DFT results

SiGe₅ (I-4m2) | HSE06 | computed min. direct gap 1.094 eV
SnSiGe2 (P-4m2) | HSEsol | computed min. direct gap 0.631 eV
Bi₂Te₂S (R-3m) | revPBE+D3(BJ) (remark: doubtful: the gap is so narrow that the bands may be crossed or inverted) | computed min. direct gap 0.135 eV; vs measured: band gap 0.22 eV (polycrystal, from the Seebeck coefficient against temperature)
ordered GeSe₀.₈Te₀.₂ (C2/m) | LDA (remark: doubtful: the gap is so narrow that the bands may be crossed or inverted) | computed min. direct gap 0.068 eV
NaNbN₂ (R-3m) | GW (G0W0@PBE) | computed min. direct gap 2.018 eV
P-AuBr | vdW-DF-cx | computed min. direct gap 1.450 eV
NaCuSe (P4/nmm), uniaxial strain ∥ [110]: +1.2% | HSE06 | computed min. direct gap 1.267 eV
ScBiAl₂O₆ (R3), ε = +1.6% along [1-100], all other strain components zero | PBE | computed min. direct gap 3.050 eV
LaAgOS (P3m1) | HSE06 | computed min. direct gap 1.097 eV
Y₂GeSiO₇ (Cm), uniaxial strain ∥ [001]: -1.5% | PBE | computed min. direct gap 4.394 eV
PbO, free-standing 2D crystal, in-plane uniaxial ε = +3%, ⊥ shortest lattice translation | HSE06 | computed min. direct gap 3.393 eV
cubic Li₃Bi | HSE06 | computed min. direct gap 1.715 eV
Sr₃Mo₂O₉ (R-3c), under 6 GPa pressure | PBE | computed min. direct gap 2.839 eV
In₃Al₃AsSb₅ (Pmm2) | PBEsol | computed min. direct gap 0.360 eV
Sb₂O₅ (P2₁/c), -1.6% equibiaxial strain in (100) | r2SCAN | computed min. direct gap 1.161 eV
Zn₂NCl (P3m1) | HSE06 | computed min. direct gap 1.126 eV; vs measured: Zn2NCl (Pna21): band gap 3.21 eV